Calculated properties

According to PET-OMat-S (machine-learned potential), In2AsSb (P-4m2) has a bulk modulus K of 44 GPa.

At the MACE-MPA-0 (machine-learned potential) level, Ti3Mo3Co7 (R3m) shows a bulk modulus K of 186 GPa.

According to PET-OMat-S (machine-learned potential), Ge3Pb2C3 (P3m1) has a bulk modulus K of 78 GPa.

At the PET-MAD-S 1.6 (machine-learned potential) level, Ru4Sn3Si (R3) shows a bulk modulus K of 147 GPa.

At the EAM (force field) level, Co3Fe (C2/m) shows a bulk modulus K of 164 GPa.

According to SevenNet-l3i5 (machine-learned potential), MgSnN2 (P3m1) has a bulk modulus K of 106 GPa.

At the PW91 level, YSc2N3 (P-3m1) shows a bulk modulus K of 180 GPa.

According to SevenNet-l3i5 (machine-learned potential), BaCaNb2O6 (P4/mmm) has a bulk modulus K of 168 GPa.

In the lab, unstrained NbN (hexagonal epsilon-NbN, P63/mmc) shows a bulk modulus of 373.3 GPa (ceramic, 300 K, ultrasonic interferometry). At the PET-OMAD-S (machine-learned potential) level, WC-type NbN (P-6m2) (keeping the WN lattice) shows a bulk modulus K of 381 GPa.

At the AM05 level, NbNiSi (F-43m) shows a bulk modulus K of 192 GPa.

According to GFN1-xTB (tight binding), In3BP4 (P-43m) has a bulk modulus K of 79 GPa.

At the PBEsol level, ZnSiN2 (P3m1) shows a bulk modulus K of 184 GPa.

According to PET-MAD-S 1.6 (machine-learned potential), ZrTiTaN3 (P-3m1) (P-3m1 atomic arrangement with 33% mixed pairs) has a bulk modulus K of 238 GPa.

According to PBE, L12 Pt3Fe (remark: not the ground state; doubtful) has a bulk modulus K of 225 GPa.

According to r2SCAN, WNi2Al (Fm-3m) has a bulk modulus K of 231 GPa.

At the r2SCAN level, SnSi5 (P3m1) shows a bulk modulus K of 83 GPa.